Simulation summary

Task: estimate the GGA-PBEsol result for a (11$\bar{2}$0) slab of Co1 Ni1 Pt2 Si2 [R3m, #160] (7.7 Å slab).
Answer: density of electronic states g(E) within roughly 0.2 eV on either side of the Fermi level 0.634 states/eV per atom, DOS spin polarization near E$_F$ -25.26 % and maximum atom-resolved spin moment 0.893 Bohr magnetons

Task: estimate the SevenNet-0+D3(BJ) (machine-learned potential) result for a (110) slab of Br1 Cs3 I2 [P4/mmm, #123] (6.3 Å slab).
Answer: E$_{surf}$ 0.15 J m⁻²

Q: What does rev-vdW-DF2 give for As1 Pb1 Sb1 Si1 [R3m, #160]?
A: The calculated band gap E$_g$ is 0.16 eV.

Q: What does PBE+D3(BJ) give for a sheet of β-InSe [P6$_3$/mmc, #194] (2-layer slab)?
A: The valence band maximum below the vacuum level is 5.67 eV.

Task: estimate the GGA-PBEsol result for a (11$\bar{2}$0) slab of Al1 Mg1 O4 Sc1 [R3m, #160] (6.5 Å slab).
Answer: mean nearest-neighbour distance 1.887 angstrom, height difference between the highest and lowest nuclei in the film 5.250 angstrom and shortest interatomic distance 1.771 angstrom

Task: estimate the PBE0@PBE result for the (001) surface of rutile GeO2 [P42/mnm] (5.8 Å film).
Answer: E$_{vac}$ − E$_{CBM}$ 5.02 eV

Task: estimate the LAK result for the As$_\text{C}$ defect in C1 Fe2 Li2 S1 [P4mm, #99] (1 in every 4 substituted) (remark: doubtful: it includes the strain energy of another functional's geometry).
Answer: substitutional energy -1.45 eV

Experiment gives bulk SiO2 (P42/mnm) an optical gap of 8.75 eV (single crystal, 290 K, optical absorption threshold).
Q: What does HSE06@PBE give for a (0001) slab of alpha-quartz SiO$_2$ [P3$_2$21, #154] (7.3 Å slab)?
A: The calculated direct gap E$_g$,dir is 5.593 eV.